{"compound": "Ti2Nb3O7(PO4)3", "space_group": "P2/c", "method": "r²SCAN", "shear modulus [GPa]": 68, "Young's modulus [GPa]": 168}
{"compound": "MoO3", "space_group": "P2_12_12_1", "method": "r2SCAN+U", "energy of formation [eV/atom]": -1.9, "experimental value": "MoO3 (Pnma): formation enthalpy -753.6 kJ/mol"}
{"compound": "Zn15Mg3Ge2F40", "space_group": "Pm", "method": "derived from HSE06, and from the study of self-trapping (r2SCAN, with the carrier's self-interaction removed), with any spin-orbit correction", "calculated band gap, with any spin-orbit shift, less the depth of the self-trapped hole's level [eV]": 1.49}
{"compound": "CuCl2", "space_group": "Pnnm", "system": "bands: r2scan", "method": "constrained RPA (on r2SCAN's bands without spin)", "repulsion U in the frontier d bands by constrained RPA [eV]": 2.3, "ratio U/W of the frontier d bands by constrained RPA": 3.82, "ratio of the cost of moving an electron between two ions to its orbitals' spread by hopping": 3.63}
{"compound": "CsTi50", "space_group": "I4/m", "method": "GGA-PBEsol", "energy of formation [eV/atom]": 0.2}
{"compound": "HfTiTaC2N", "space_group": "P63mc", "method": "r²SCAN", "shear modulus [GPa]": 204, "Young's modulus [GPa]": 494}
{"compound": "AlYCaO4", "space_group": "I4mm", "method": "r²SCAN", "shear modulus [GPa]": 116, "Young's modulus [GPa]": 287}
{"compound": "Mg2Si", "space_group": "Fm-3m", "system": "start: r²SCAN", "method": "GW (G0W0@r2SCAN)", "calculated band gap [eV]": 0.8, "experimental value": "band gap 0.71 eV (polycrystal)"}
{"compound": "SnSc2S4", "space_group": "Pnma", "method": "r²SCAN", "net moment [μB/atom]": 0.0}
{"compound": "PtNiO3", "space_group": "R3c", "method": "r2SCAN+U", "largest atomic moment [μB]": 1.66, "magnetisation [T]": 0.00, "lead of parallel spins over the best other order [meV per magnetic atom]": -19}
{"compound": "NaB3N", "space_group": "P-3m1", "system": "(0001) facet", "method": "r²SCAN", "ionization energy [eV]": 1.1}
{"compound": "MgLi2SiTe4", "space_group": "I-42m", "method": "r2SCAN+rVV10", "density [g/cm³]": 4.01, "energy above competing phases [meV/atom]": 26, "cohesive energy [eV/atom]": 3.20}
{"compound": "Sr3MgZnAs2Se2", "space_group": "R3m", "system": "Se vacancy", "method": "the study of a defect (r2SCAN+rVV10, against HSE06's band edges)", "defect's formation energy in mid-gap, under the growth that favours it [eV]": 1.65}
{"compound": "VAcO4", "space_group": "I4_1/amd", "system": "(100) facet", "method": "r²SCAN", "surface energy [J/m2]": 0.5}
{"compound": "Mg32OTe31", "space_group": "P-43m", "system": "(110) surface", "method": "r²SCAN", "remark": "on the Mg8OTe7 side of (110), next to Mg and O", "barrier to splitting gaseous H2 in r2SCAN [eV]": 0.8, "barrier to splitting adsorbed H2 in r2SCAN [eV]": 0.90, "transition-state energy for splitting H2 in r2SCAN [eV]": 0.80, "energy of H2's fragments side by side in r2SCAN [eV]": 0.45}
{"compound": "Pb4Au3NiSc4", "space_group": "P-43m", "method": "r²SCAN", "density [g/cm³]": 10.07, "energy above competing phases [meV/atom]": -20, "cohesive energy [eV/atom]": 4.15, "states at Fermi level [per eV per atom]": 0.28}
{"compound": "Al2Ru", "space_group": "I4/mmm", "method": "r²SCAN", "energy of formation [eV/atom]": -0.7}
{"compound": "CuV2O6", "space_group": "R3", "method": "a learned potential, on a structure that the potential relaxed and DFT didn't", "volume by a learned potential, on a structure that it relaxed and DFT didn't [Å³ per atom]": 10.62, "formation energy by a learned potential, on a structure that it relaxed and DFT didn't [eV per atom]": -1.882, "energy above rivals by a learned potential, on a structure that it relaxed and DFT didn't [meV per atom]": 127}
{"compound": "BeHgTe2", "space_group": "P-42c", "system": "interstitial H (H_i)", "method": "r2SCAN+rVV10, against HSE06's band edges", "defect's donor level, below the conduction-band bottom [eV]": 0.88, "defect's acceptor level, above the valence-band top [eV]": 0.69, "defect's deepest level, from the nearer band edge [eV]": 0.69, "formation energy of interstitial H⁺ at the valence-band top [eV]": 1.28}
{"compound": "Zr7Y2P10", "space_group": "C2/m", "method": "r²SCAN", "energy of formation [eV/atom]": -1.5}
{"compound": "Ta4ZrHf2N8", "space_group": "P2/m", "method": "GGA-PBEsol", "bulk modulus [GPa]": 275}
{"compound": "Mg4CsB3N6", "space_group": "P-1", "method": "r²SCAN", "mean surface energy of the equilibrium shape [J/m²]": 0.28, "share of the equilibrium shape on its main form of face [%]": 77, "flatness of the equilibrium shape": 6.35, "elongation of the equilibrium shape": 1.23, "sphericity of the equilibrium shape": 0.52, "formation energy of a 5 nm particle [eV per atom]": -0.952}
{"compound": "InTlTeO6", "space_group": "P321", "system": "(11-21) facet", "method": "r2SCAN+rVV10", "remark": "may be polar", "surface energy [J/m2]": 1.3}
{"compound": "TaSr3F11", "space_group": "Cmce", "system": "element: F, temperature: 800, vacancies: 0", "method": "PET-MAD corrected by r2SCAN+rVV10, by classical dynamics", "log10 of F's tracer diffusion coefficient (or its upper limit) at 800 K in the perfect crystal, in dynamics under a potential corrected by DFT [cm²/s]": -5.93, "log ionic conductivity of F (or its upper limit) at 800 K in the perfect crystal [log₁₀ of S/cm]": -1.26, "activation energy of F's diffusion in the perfect crystal, in dynamics under a potential corrected by DFT [eV]": 0.31}
{"compound": "CrAgSe2", "space_group": "R3m", "method": "r2SCANh", "calculated least direct gap [eV]": 1.93, "calculated band gap with spin-orbit coupling [eV]": 1.17, "density [g/cm³]": 6.23, "energy above competing phases [meV/atom]": -20, "experimental value": "band gap 0.5 eV (ordered layered phase, single crystal, optical conductivity from reflectivity); CrAgSe2 (R3m): smallest direct gap 0.84 eV (film, 100 nm, optical absorption edge)"}
{"compound": "Co2K3Se3F", "space_group": "Amm2", "method": "r2SCAN+rVV10", "remark": "the magnetic order is undecided", "net moment [μB/atom]": 0.0}
{"compound": "LiAg23RuSb7O32", "space_group": "C2", "system": "(001) surface", "method": "r²SCAN", "remark": "may be polar", "surface energy [J/m2]": 0.8}
{"compound": "SnIn2Ti3", "space_group": "P4/mmm", "method": "r²SCAN", "volume [Å³/atom]": 19}
{"compound": "Hf2BP", "space_group": "P63/mmc", "method": "r²SCAN", "shear modulus [GPa]": 107, "Young's modulus [GPa]": 262}
{"compound": "Ti2Ni-type CoHf2", "method": "r²SCAN", "density [g/cm³]": 12.91, "cohesive energy [eV/atom]": 6.01, "states at Fermi level [per eV per atom]": 0.802}
{"compound": "Hf2Y", "space_group": "P6/mmm", "method": "r²SCAN", "shear modulus [GPa]": 55, "Young's modulus [GPa]": 134}
{"compound": "Ta3Se", "space_group": "P4/nmm", "method": "r2SCAN+rVV10", "volume [Å³/atom]": 19}